Simulation summary

Compound & Space group & Case & Method & Remark & Result & experiment \\
\hline
Ti$_{2}$AlCu & P4/mmm, no. 123 & - & N12 & without LO-TO splitting & top zone-centre optical mode 390 cm⁻¹ & - \\
ordered Mg$_{3}$In$_{0.5}$Al$_{0.5}$ & P4/mmm, no. 123 & - & DFT-PBEsol & - & electron-phonon resistivity at 300 K 6.0 μΩ-cm & - \\
ordered PtTa$_{0.75}$Nb$_{0.25}$ & I4/mmm, no. 139 & - & DFT-PBEsol & - & lowest optical phonon frequency at Γ (imaginary shown as negative) 76.39 cm⁻¹ & - \\
AlSc$_{4}$Zr & P4/mmm, no. 123 & - & DFT-r2SCAN & - & product of resistivity and electron mean free path along the c direction 26.81 10⁻¹⁶ Ω m² & - \\
MoRu$_{2}$Ni & P$\bar{6}$m2, no. 187 & at 4.5 GPa & DFT-r2SCAN & - & lattice parameter a 2.703 Å; cell parameter along the c axis 8.352 Å; crystallographic density D$_{x}$ 11.21 g cm⁻³; mean distance to the closest neighbouring atom 2.574 Å; shortest Ru nearest-neighbour distance 2.541 Å; first-shell Ru bond distance (max.) 2.703 Å & - \\
BaMg$_{2}$H$_{6}$ & P4/mmm, no. 123 & - & PBE0 & without LO-TO splitting & top zone-centre optical mode 1802 cm⁻¹ & - \\
Ag$_{2}$O$_{3}$ & Fdd2, no. 43 & -3% biaxial strain in the (100) plane & DFT-PBEsol & without LO-TO splitting & top zone-centre optical mode 605 cm⁻¹ & - \\
CoPd2Al3 & P-3m1 & - & DFT-PBEsol & - & DOS within ~0.4 eV of E$_{F}$ 0.547 states/eV per atom; shear modulus (VRH average) 47.65 GPa; Hill Young's modulus E$_{H}$ 131.1 GPa; highest phonon frequency at q = 0 for the cell used in the calculation 323.6 cm⁻¹; mixing energy relative to PdAl and CoAl in the Pm$\bar{3}$m structure 66.06 meV per atom; ν (Hill average) 0.376 & - \\
delafossite AgAlO$_{2}$ & R$\bar{3}$m, no. 166 & -1.5% uniaxial strain along [1-100] & DFT-r2SCAN & - & calculated band-gap energy 1.84 eV & unstrained AgAlO2 (3-layer polytype, R-3m): band gap = 3.2 eV (powder, diffuse reflectance) \\
HP3-SiS$_{2}$ & - & - & DFT-PBEsol & without LO-TO splitting & top zone-centre optical mode 540 cm⁻¹ & SiS2 (bulk chain structure of edge-sharing tetrahedra, Ibam): highest zone-centre phonon = 630 cm⁻¹ (Raman) \\
V$_{4}$SiS$_{8}$ & F$\bar{4}$3m, no. 216 & - & DFT-PBEsol & - & lowest optical phonon frequency at Γ (imaginary shown as negative) -62.49 cm⁻¹ & - \\
InGaAlN3 & P3m1 & - & PET-OMat-S (machine-learned potential) & - & C$_{44}$ 72.23 GPa; ν (Hill average) 0.263; Vickers hardness H$_{V}$ from an empirical formula 12.98 GPa; isotropic aggregate V$_{P}$ 6.971 km s⁻¹; transverse wave speed c$_{T}$ in a polycrystalline solid 3.954 km s⁻¹; Debye temperature derived from elastic moduli 560.1 K & - \\
Cs$_{3}$K$_{3}$Br$_{2}$ClI$_{3}$ & Cm, no. 8 & - & PET-OMAD-S (machine-learned potential) & - & shear modulus (VRH average) 5.54 GPa; Hill Young's modulus E$_{H}$ 14.39 GPa; highest phonon frequency at q = 0 for the cell used in the calculation 109.9 cm⁻¹; mixing energy relative to CsKBrI and CsKClI in the R3m structure 0.856 meV per atom; ν (Hill average) 0.298; isotropic aggregate V$_{P}$ 2.354 km s⁻¹ & - \\
CdO & Fm$\bar{3}$m, no. 225 & - & DFT-HSE06 & - & calculated band-gap energy 0.90 eV & band gap = 0.84 eV (rocksalt, 300 K, indirect) \\
RhNiAl$_{2}$ & Pmma, no. 51 & - & optB86b-vdW & - & volume per atom 12.7 A^3/atom & - \\
K2Ba2BiSb & P-4m2 & - & PBE0 & - & lowest optical phonon frequency at Γ (imaginary shown as negative) 29.59 cm⁻¹ & - \\
Hf2RhNi & P4/mmm & - & DFT-PBEsol & - & crystallographic density D$_{x}$ 13.28 g cm⁻³; mean distance to the closest neighbouring atom 2.749 Å; lattice parameter a 3.192 Å; cell parameter along the c axis 6.364 Å; average nearest-neighbor distance at the 8-coordinate Hf site 2.762 Å & - \\
ordered Mg$_{0.8}$Zn$_{0.2}$O & I4/mmm, no. 139 & at 12 GPa & DFT-HSE06 & - & calculated band-gap energy 5.06 eV & - \\
Cs$_{2}$MgI$_{3}$Br & Immm, no. 71 & - & HISS & doubtful: it includes the strain energy of another functional's geometry & mixing energy relative to Cs$_{2}$MgBr$_{4}$ and Cs$_{2}$MgI$_{4}$ in the I4/mmm structure -4.778 meV per atom & - \\
YScO$_{3}$ & Imma, no. 74 & at 5 GPa & vdW-DF3-opt1 & - & volume per atom 12.0 A^3/atom & - \\
ScAu$_{4}$In & Cmmm, no. 65 & - & optB86b-vdW & - & calculated band-gap energy 0.00 eV & - \\
In3VSe4 & I-43m & - & DFT-HSE06 & - & volume per atom 28.7 A^3/atom & - \\
InTiPt$_{6}$ & P4/mmm, no. 123 & - & SevenNet-0 (machine-learned potential) & - & lowest optical phonon frequency at Γ (imaginary shown as negative) 52.84 cm⁻¹ & - \\
Z-phase TaCrN & - & - & HISS & - & DOS within ~0.2 eV of E$_{F}$ 0.272 states/eV per atom; shear modulus (VRH average) 226.3 GPa; Hill Young's modulus E$_{H}$ 558.0 GPa; C$_{11}$ 745.1 GPa; C$_{12}$ 250.6 GPa; C$_{13}$ 154.3 GPa & - \\